Computed values

LDA run on ZnAs2 (P-3m1) finished: atomic volume = 18.0 Å3/atom; vs experiment: ZnAs2 (P21/c): volume = 23.29 Å³/atom (diffraction)
MACE-MPA-0 (machine-learned potential) run on Mg2TiNbO6 (R3, No. 146) finished: atomic volume = 11.0 Å3/atom
r²SCAN+rVV10+SOC run on Sc3ZnAl2 (P4/mmm, No. 123) finished: atomic volume = 18.8 Å3/atom
LDA run on BN (boron nitride) (P-6m2, No. 187), uniaxially strained by +1.5% along [0001] finished: atomic volume = 8.8 Å3/atom; vs experiment: unstrained BN (F-43m): volume = 5.91 Å³/atom (diffraction)
PBEsol run on Cd3In2GaP3Se3 (Cm, No. 8), external pressure of 2 GPa finished: atomic volume = 24.8 Å3/atom
HSE06 run on Ta2NbAsP2 (Amm2, No. 38), uniaxially strained by -3% along [001] finished: atomic volume = 15.9 Å3/atom
PET-OMat-S (machine-learned potential) run on Ni2Ge (P63/mmc), +2% biaxial strain in the (0001) plane finished: atomic volume = 12.2 Å3/atom
HSE06 run on CuSn2 (C2/m, No. 12) finished: atomic volume = 21.1 Å3/atom
PET-OMAD-S+D3(BJ) (machine-learned potential) run on ordered Li0.5Rb0.5NaS (P4mm, No. 99) finished: atomic volume = 23.0 Å3/atom
WC run on ZnIn2 (I4/mcm, No. 140) finished: atomic volume = 21.7 Å3/atom
MACE-MPA-0 (machine-learned potential) run on ZrRu2Sn (Fm-3m), +1% biaxial strain in the (001) plane finished: atomic volume = 17.0 Å3/atom
PBEsol run on Cu3Ag (P-6m2, No. 187) finished: atomic volume = 12.9 Å3/atom
LDA run on beta-Mg2P2O7 (C2/m) finished: atomic volume = 10.5 Å3/atom; vs experiment: volume = 10.69 Å³/atom (diffraction)
HSE06 run on Sr2IrH5 (I4mm) finished: atomic volume = 13.9 Å3/atom
PBEsol run on ordered In0.5Ga0.5As (Cm, No. 8), -0.75% isotropic strain within the (001) plane finished: atomic volume = 25.1 Å3/atom
PBEsol run on Ba2AlGeP (P2_1/m, No. 11) finished: atomic volume = 29.4 Å3/atom
r2SCAN run on ScRhZn4 (F-43m, No. 216) finished: atomic volume = 14.3 Å3/atom
r²SCAN+D3(BJ) run on La3HF2Cl6 (Cm, No. 8) finished: atomic volume = 23.7 Å3/atom
PET-OMAD-S+D3(BJ) (machine-learned potential) run on AlGa4N5 (I4/m) finished: atomic volume = 9.0 Å3/atom
r2SCAN run on Au3NbSe4 (P-43m, No. 215) finished: atomic volume = 27.8 Å3/atom
PET-OMAD-S (machine-learned potential) run on GeSi6C (P3m1, No. 156) finished: atomic volume = 17.7 Å3/atom
PBEsol run on SnFe3Ge2 (P6/mmm), -0.5% uniaxial strain along [11-20] finished: atomic volume = 14.6 Å3/atom
HSE06 run on MoRuIrO6 (P3m1), -1% biaxial strain in the (0001) plane finished: atomic volume = 9.4 Å3/atom
PET-OMat-S (machine-learned potential) run on VCo3Al2 (P4/mmm, No. 123) finished: atomic volume = 11.8 Å3/atom
HSE03 run on Mg5Y (P2/m, No. 10) finished: atomic volume = 24.6 Å3/atom
SG4 run on ordered Cd0.4Zn0.6S0.6Te0.4 (R3m, No. 160) finished: atomic volume = 24.7 Å3/atom
r2SCAN run on Ti6Cd2Cu (Fmmm, No. 69) finished: atomic volume = 17.2 Å3/atom
PET-MAD-S 1.6 (machine-learned potential) run on Al2B3N5 (R3m, No. 160), -0.75% isotropic strain within the (0001) plane finished: atomic volume = 7.6 Å3/atom
rVV10 run on Sn2TiS2Se4 (P-3m1) finished: atomic volume = 24.7 Å3/atom
PET-OMat-S+D3(BJ) (machine-learned potential) run on PbHfO3 (lead hafnium oxide) (R3m, No. 160), -1.5% isotropic strain within the (0001) plane finished: atomic volume = 14.1 Å3/atom; vs experiment: unstrained PbHfO3 (Pbam): volume = 13.97 Å³/atom (diffraction)
mBEEF run on SrCuH3 (Cmc2_1, No. 36), external pressure of 10 GPa finished: atomic volume = 10.7 Å3/atom
PBEsol run on AuAg2Sn (P3m1, No. 156) finished: atomic volume = 18.8 Å3/atom